DFT results

CoNi2Si6 (1 0 0) surface (space group #71), film thickness 7.5 Å; DFT (LDA); workfunction: 5.14 eV
PbSiGe2 (11-20) surface (space group #160), film thickness 12.7 Å; DFT-PBE; workfunction: 4.51 eV
W2MoSi6 (0 0 1) surface (space group #21), film thickness 13.2 Å; vdW-DF-C09; workfunction: 4.24 eV
Hf3CN2 (10-10) surface (space group #164), film thickness 11.2 Å; DFT-PBEsol; workfunction: 4.06 eV
AuCu (space group P-6m2), (11-20) surface, 8.6 Å film; DFT-PBEsol; workfunction: 4.91 eV
C40 TaSi2 (space group P6422), (0001) surface, 4.4 Å film; vdW-DF-cx; workfunction: 4.49 eV [measured: TaSi2 (P6422): work function 4.75 eV]
As2Se3, neutral As vacancy (3-fold site) in a sheet, 30-atom cell; DFT (r2SCAN) (remark: doubtful); workfunction: 5.30 eV
C14 TaCo2 (10-10) surface, film thickness 4.1 Å; r²SCAN+rVV10 (remark: doubtful); workfunction: 4.23 eV
AgInBi (0 1 0) surface (space group #44), film thickness 6.3 Å; DFT-PBEsol; workfunction: 3.98 eV
FeB-type titanium monosilicide (1 0 0) surface (space group #62), film thickness 13.1 Å; DFT-PBE; workfunction: 2.95 eV
Mo2CSi (space group Pmn21), (100) surface, 4.5 Å film; DFT (r2SCAN); workfunction: 4.28 eV
Mg3Lu, (111) film, about 10 Å thick, with Li for the outermost Lu; DFT (LDA); workfunction: 3.69 eV
rutile iridium dioxide (0 0 1) surface, film thickness 7.9 Å; DFT-PBEsol; workfunction: 5.06 eV
Ru2GeSi (0 0 1) surface (space group #4), film thickness 14.5 Å; LAK; workfunction: 4.45 eV
barium silicide (BaSi2) (space group #191), (11-20) slab, film thickness 8.2 Å; DFT-PBE; workfunction: 2.79 eV
AlB2-type TiB2 (space group P6/mmm), (11-20) surface, 9.1 Å film; DFT-PBE; workfunction: 4.61 eV [measured: TiB2 (P6/mmm): work function 4.08 eV (extrapolated to 0 K from linear high-temperature dependence)]